Calculated properties

Calculations on Cl_i[0] in RhTe6Cl3 [R-3c] (40-atom cell) with MGGAC yield a computed largest Eg near the Fermi energy of 1.557 eV and a computed ε(lowest unoccupied) − ε(highest occupied) of 0.000 eV.

With HSE06, we obtain for Sb_S in Ba3Cr2S6 [R-3c] (1 in 24) (remark: not the ground state; doubtful) a computed largest Eg near the Fermi energy of 1.175 eV, a computed ε(lowest unoccupied) − ε(highest occupied) of 1.175 eV, a net μ_spin per cell of 23 Bohr magnetons and a largest atomic spin magnetic moment of 3.266 Bohr magnetons.

Calculations on Hg4Zn12SeS15 [Cm] with r2SCAN yield a computed largest Eg near the Fermi energy of 1.551 eV and a computed ε(lowest unoccupied) − ε(highest occupied) of 1.551 eV.

Calculations on a neutral Ag vacancy (site 1 of 2) in SrAg2SnS3Se [P1] (32-atom cell) with r2SCAN yield a computed largest Eg near the Fermi energy of 0.701 eV and a computed ε(lowest unoccupied) − ε(highest occupied) of 0.000 eV.

Calculations on Re_Al (next to 1 N) in Al6C3N2 [R-3m] (1 in 24) with mBEEF yield a computed largest Eg near the Fermi energy of 0.487 eV and a computed ε(lowest unoccupied) − ε(highest occupied) of 0.000 eV.

Calculations on V_O[0] (site 1 of 9) in La5LuO9 [P3m1] (45-atom cell) with HSE06 yield a computed largest Eg near the Fermi energy of 3.659 eV and a computed ε(lowest unoccupied) − ε(highest occupied) of 1.444 eV.

Calculations on Li_Zn in Cd3ZnSe4 [P-43m] (1 in 4) with HSE06 yield a computed largest Eg near the Fermi energy of 1.794 eV and a computed ε(lowest unoccupied) − ε(highest occupied) of 0.000 eV.

With r2SCAN, we obtain for V_Pb[0] in Sc2PbZrO6 [Pmn21] (40-atom cell) a computed largest Eg near the Fermi energy of 2.956 eV and a computed ε(lowest unoccupied) − ε(highest occupied) of 0.581 eV.

With vdW-DF-cx, we obtain for Zn3MoN4 [Pmn21] a computed largest Eg near the Fermi energy of 2.100 eV and a computed ε(lowest unoccupied) − ε(highest occupied) of 2.100 eV.

With vdW-DF3-opt2, we obtain for Be_Mg in rock-salt MgSe [Fm-3m] (1 in 27) a computed largest Eg near the Fermi energy of 1.763 eV and a computed ε(lowest unoccupied) − ε(highest occupied) of 1.763 eV. In experiments on undoped MgSe (zincblende, F-43m), the band gap is 4.0 eV.

With PBEsol, we obtain for Ge substituting for S in CuCNS [P63mc] (1 in 8) a computed largest Eg near the Fermi energy of 0.878 eV and a computed ε(lowest unoccupied) − ε(highest occupied) of 0.000 eV. Measurements on undoped CuCNS (P63mc) find a band gap of 3.6 eV.

Calculations on S_i[0] in ZrSn3S7Se [P3m1] (36-atom cell) with DD-RSH-CAM yield a computed largest Eg near the Fermi energy of 1.068 eV and a computed ε(lowest unoccupied) − ε(highest occupied) of 1.068 eV.

Calculations on Na_Ge in Ge2N2O [Cm] (1 in 12) with DD-PBE0 (remark: doubtful) yield a computed largest Eg near the Fermi energy of 2.281 eV.

With HSE06, we obtain for Li_i[0] in LiTl2GaF6 [P-3m1] (30-atom cell) (remark: doubtful: a missing or small moment may come from starting with too little spin, or none) a computed largest Eg near the Fermi energy of 5.628 eV and a computed ε(lowest unoccupied) − ε(highest occupied) of 0.000 eV.

With r2SCAN, we obtain for I_Se (site 4 of 6) in Sn2Ge2Se3Te [Pm] (1 in 12) a computed largest Eg near the Fermi energy of 0.740 eV and a computed ε(lowest unoccupied) − ε(highest occupied) of 0.000 eV.

With HSE12s, we obtain for Se_Te[0] (next to 1 Cd and 3 Hg) in Cd2Hg4Se3Te3 [Cm] (36-atom cell) a computed largest Eg near the Fermi energy of 0.366 eV and a computed ε(lowest unoccupied) − ε(highest occupied) of 0.366 eV.

With HSE06+D3(BJ), we obtain for SnGeS2Se2 [P3m1] a computed largest Eg near the Fermi energy of 0.776 eV and a computed ε(lowest unoccupied) − ε(highest occupied) of 0.776 eV.

Calculations on Hg_Cd (site 1 of 3) in Cd3Zn3Se2Te4 [P3m1] (1 in 12) with r2SCANh yield a computed largest Eg near the Fermi energy of 1.151 eV and a computed ε(lowest unoccupied) − ε(highest occupied) of 1.151 eV.

Calculations on V_Hf[0] (site 1 of 3) in Hf2TiN2O3 [Amm2] (48-atom cell) with HSE06 (remark: doubtful: two programs disagree under PBEsol) yield a computed largest Eg near the Fermi energy of 1.990 eV, a net μ_spin per cell of 4 Bohr magnetons and a largest atomic spin magnetic moment of 1.506 Bohr magnetons.

With LDA, we obtain for Tl6SBr4 [P4/mnc] a computed largest Eg near the Fermi energy of 1.530 eV and a computed ε(lowest unoccupied) − ε(highest occupied) of 1.530 eV.

With LDA, we obtain for Y4S3O4 [Amm2] a computed largest Eg near the Fermi energy of 1.891 eV and a computed ε(lowest unoccupied) − ε(highest occupied) of 1.891 eV.

With HSEsol, we obtain for HgGa2S2Se2 [C2] a computed largest Eg near the Fermi energy of 2.047 eV and a computed ε(lowest unoccupied) − ε(highest occupied) of 2.047 eV.

Calculations on Si_Ti[0] in TiSi4C5 [Imm2] (50-atom cell) with r2SCAN+rVV10 yield a computed largest Eg near the Fermi energy of 1.629 eV and a computed ε(lowest unoccupied) − ε(highest occupied) of 1.629 eV.

Calculations on As_P in Ga2PSb [I-42d] (1 in 10) with HSE06 yield a computed largest Eg near the Fermi energy of 1.548 eV and a computed ε(lowest unoccupied) − ε(highest occupied) of 1.548 eV.

With HSE06, we obtain for Al_Sb[0] in Al4P2AsSb [Amm2] (32-atom cell) a computed largest Eg near the Fermi energy of 0.324 eV, a computed ε(lowest unoccupied) − ε(highest occupied) of 0.324 eV, a net μ_spin per cell of 0.000 Bohr magnetons and a largest atomic spin magnetic moment of 0.000 Bohr magnetons.

Calculations on S_Cu[0] in ZrCuGaS3 [Cmcm] (36-atom cell) with PBEsol yield a computed largest Eg near the Fermi energy of 0.206 eV and a computed ε(lowest unoccupied) − ε(highest occupied) of 0.000 eV.

With DD-r2SCANH, we obtain for RbMgH2F [P4/mmm] a computed largest Eg near the Fermi energy of 5.673 eV and a computed ε(lowest unoccupied) − ε(highest occupied) of 5.673 eV.

Calculations on Co substituting for V in VNbO4 [Pmma] (1 in 4) with HISS (remark: doubtful) yield a computed largest Eg near the Fermi energy of 2.770 eV.

With r2SCAN+D3(BJ), we obtain for As_Se in a sheet of GeSSe (12.5% As) a computed largest Eg near the Fermi energy of 0.606 eV and a computed ε(lowest unoccupied) − ε(highest occupied) of 0.000 eV.

With r2SCAN, we obtain for Li_i[0] in LaLuNb2O8 [P2] (24-atom cell) a computed largest Eg near the Fermi energy of 3.756 eV and a computed ε(lowest unoccupied) − ε(highest occupied) of 0.000 eV.

Calculations on ilmenite-type CaSnO3 with HSE06 yield a computed largest Eg near the Fermi energy of 4.796 eV and a computed ε(lowest unoccupied) − ε(highest occupied) of 4.796 eV. Experiment gives it a band gap of 4.4 eV (powder, optical absorption).

With DD-PBE0, we obtain for GaAl6P7 [R3] a computed largest Eg near the Fermi energy of 2.218 eV and a computed ε(lowest unoccupied) − ε(highest occupied) of 2.218 eV.